PBE gives substitutional germanium on the gallium site in BaCu2Ga in R-3m, No. 166 (doped with 25% germanium) a density of states within about 0.4 eV of the Fermi level of 0.498 states/eV per atom.
LDA predicts that the (11-20) surface of ordered Ga0.5Al0.5P in P3m1, No. 156 (3.8 Å thick layer) (remark: doubtful: it includes the strain energy of another functional's geometry) has a surface energy of 0.82 J/m2.
RPBE predicts that Ge substituting for Co in layered LiCoO2 in R-3m (1 in 7) has a net spin moment of the cell of 1 μB and a largest spin moment on one atom of 0.155 μB.
SevenNet-l3i5 (machine-learned potential) gives Li substituting for Cd in CdZn2S2Se in P3m1 (1 in 4) a substitution energy of -0.71 eV.
LDA predicts that substitutional nitrogen on the oxygen site (site 2 of 2) in ordered Hf0.5Zr0.5GeO4 in I-4, No. 82 (1 of 16 replaced) has a net spin moment of the cell of 1 μB and a largest spin moment on one atom of 0.726 μB.
HSE06@PBE predicts that neutral antimony on the bismuth site in Rb2Mg2SbBi in P4mm, No. 99 (periodic cell with 24 atoms) has a calculated widest gap near the Fermi level of 1.401 eV and a calculated gap between filled and empty levels of 1.401 eV.
PBE gives the (010) surface of Al6As2PSb3 in Cm, No. 8 (18.7 Å thick layer) a calculated band gap of 0.45 eV.
PBE gives a neutral Se vacancy (site 2 of 2) in PtSSe in P3m1 (24-atom cell, from the pure elements) (remark: doubtful: it includes the strain energy of another functional's geometry) a formation energy of 1.44 eV.
r2SCAN gives ordered CdSe0.75S0.25 in P-43m, No. 215 a highest zone-centre vibration of the computed cell of 254.7 cm⁻¹ and an energy of mixing from CdS and CdSe in the F-43m structure of 4.109 meV/atom.
PBE+D3(BJ) gives the (10-10) surface of wurtzite aluminum monophosphide in P6_3mc, No. 186 (13.4 Å thick layer) a calculated band gap of 1.74 eV. Experimentally, bulk AlP (phase not stated) has a band gap of 2.45 eV (approximate).
HSE06 gives the (11-20) surface of ordered Hg0.5Cd0.5S0.5Te0.5 in P3m1, No. 156 (4.4 Å thick layer) an ionization potential of 6.14 eV.
r2SCAN predicts that neutral germanium on the silicon site (next to 2 C) in Si4C3Ge in Pmm2, No. 25 (periodic cell with 32 atoms) has a density of states within about 0.4 eV of the Fermi level of 0.076 states/eV per atom.
PET-OMAD-S (machine-learned potential) predicts that B2AsSb in R3m, No. 160 has a formation energy of 0.23 eV/atom.
PET-OMAD-S (machine-learned potential) predicts that the (0001) surface of C40 niobium disilicide in P6_422, No. 181 (11.0 Å thick layer) has a surface energy of 2.13 J/m2.
vdW-DF-cx gives the (010) surface of ordered CdS0.6Se0.4 in Cm, No. 8 (6.4 Å thick layer) an electron affinity of 3.95 eV.
rev-vdW-DF2 gives Mn2P2As3Br3 in P31m, No. 157 a density of 4.692 g/cm³, a mean distance to the nearest neighbour of 2.504 Å, a lattice constant a of 6.830 Å, a lattice constant c of 5.574 Å and a mean distance from Br to its 2 nearest neighbours of 2.601 Å.
PBE predicts that the (010) surface of Ta2VC3 in Immm, No. 71 (4.4 Å thick layer) has a calculated band gap of 0.00 eV.
PBE+D3(BJ) predicts that a sheet of InSbSe3 in C2/m (1 layer) has a cleavage energy of 0.41 J/m2.
SevenNet-0 (machine-learned potential) predicts that TaGe2 in P6222 has a formation energy of -0.26 eV/atom.
revPBE gives PdNi2 in P-3m1, No. 164 a density of states within about 0.2 eV of the Fermi level of 1.649 states/eV per atom, a mean Fermi velocity of 2.532 10⁵ m/s, a spin polarisation near the Fermi level of -77.18 % and a largest spin moment on one atom of 0.793 μB.
SevenNet-l3i5 (machine-learned potential) gives the (010) surface of Ta2O5 (ditantalum pentoxide) in Pmmn, No. 59 (13.0 Å thick layer) a surface energy of 0.67 J/m2.
PBEsol predicts that InGa2Al3As3P3 in P1 has a volume of 22.3 Å³/atom.
Stillinger-Weber (force field) predicts that a sheet of WMoTeS3 has an energy of mixing from WMoTe4 and WMoS4 as such sheets of 77.92 meV/atom.
PBE predicts that the (001) surface of cubic titanium(IV) carbide (8.6 Å thick layer) has a work function of 4.42 eV. In the lab, it shows a work function of 3.8 eV ((001) face, experiment quoted from Oshima et al.).
PBEsol gives a neutral nickel vacancy in KNi2Se2 in I4/mmm, No. 139 (periodic cell with 25 atoms) (remark: doubtful: the average over energy may be far from the value at the Fermi level itself, and can even change the other way) a density of states within about 0.4 eV of the Fermi level of 1.046 states/eV per atom.
EAM (force field) gives the (001) surface of Pb (elemental lead) in Fm-3m, No. 225 (7.4 Å thick layer) a surface energy of 0.59 J/m2. As measured, Pb (Fm-3m) has a mean surface energy of 0.56 J/m² (generally measured just below melting point).
PBE+U predicts that the (100) surface of ordered SrHf0.5Ti0.5O3 in I4/m, No. 87 (8.4 Å thick layer) (remark: doubtful: it includes the strain energy of another functional's geometry) has a surface energy of 1.20 J/m2.
MACE-MPA-0 (machine-learned potential) gives the (100) surface of Hf2PbSi in Pmn21 (7.9 Å film) a surface energy of 1.27 J/m2.
PBEsol predicts that NaBa3N in P6_3/mmc, No. 194 has a density of states within about 0.2 eV of the Fermi level of 0.776 states/eV per atom.
MACE-MPA-0+D3(BJ) (machine-learned potential) gives the (110) surface of zinc-blende HfC in F-43m (7.1 Å film) a surface energy of 2.27 J/m2. Experiment gives HfC (phase not stated) a mean surface energy of 2.13 J/m² (1723 K, multiphase equilibrium).
PET-OMat-S (machine-learned potential) gives the (110) surface of Fe2Ni in I4/mmm, No. 139 (6.9 Å thick layer) a surface energy of 2.48 J/m2.
PBEsol predicts that the (0001) surface of Ti3Se4 in P6_3/m, No. 176 (8.9 Å thick layer) has a density of states within about 0.2 eV of the Fermi level of 0.850 states/eV per atom.